When PbFCl-type BaFI (-1.5% uniaxial strain along [110]) is calculated with r2SCAN meta-GGA (remark: without LO-TO splitting), the top zone-centre optical mode is 251 cm-1.

When a two-dimensional structure of BiInSe3 is calculated with CHGNet 0.3.0 (machine-learned potential) (remark: without LO-TO splitting), the top zone-centre optical mode is 139 cm-1.

When a two-dimensional structure of InS (+1.5% biaxial strain in its plane) is calculated with DFT (PBE) (remark: without LO-TO splitting), the top zone-centre optical mode is 270 cm-1.

When zinc blende GaN (F-43m) (-1.2% biaxial strain in the (110) plane) is calculated with DFT (PBEsol) (remark: without LO-TO splitting), the top zone-centre optical mode is 553 cm-1. As measured, unstrained GaN (F-43m) has a highest zone-centre phonon of 552 cm⁻¹.

We ran DFT (PBEsol) on ordered Sc0.5Al0.25Ga0.25N (Cm) (remark: without LO-TO splitting) and found that its top zone-centre optical mode is 685 cm-1.

When CuPt-ordered Ga0.5Al0.5As (at 1.5 GPa) is calculated with GFN1-xTB (tight binding) (remark: without LO-TO splitting), the top zone-centre optical mode is 337 cm-1.

When ordered PbSe0.5Te0.5 (R3m) (on the lattice of Hg2SeTe) is calculated with DFT (PBEsol) (remark: without LO-TO splitting), the top zone-centre optical mode is 141 cm-1.

We ran r2SCAN meta-GGA on AgCuSe (Cmcm) (+3.6% shear strain between [001] and [100]) (remark: without LO-TO splitting) and found that its top zone-centre optical mode is 219 cm-1.

When Y5ScTa2O14 (C2/m) is calculated with SevenNet-l3i5 (machine-learned potential) (remark: without LO-TO splitting), the top zone-centre optical mode is 916 cm-1.

We ran SevenNet-0 (machine-learned potential) on Cu2MgSiO4 (P-3m1) (remark: without LO-TO splitting) and found that its top zone-centre optical mode is 791 cm-1.

When ordered InSe0.5S0.5 (P-3m1) (-4.5% biaxial strain in the (0001) plane) is calculated with PBE+D4 (remark: without LO-TO splitting), the top zone-centre optical mode is 305 cm-1.

When PbGe7 (Pmm2) is calculated with GFN1-xTB (tight binding) (remark: without LO-TO splitting), the top zone-centre optical mode is 237 cm-1.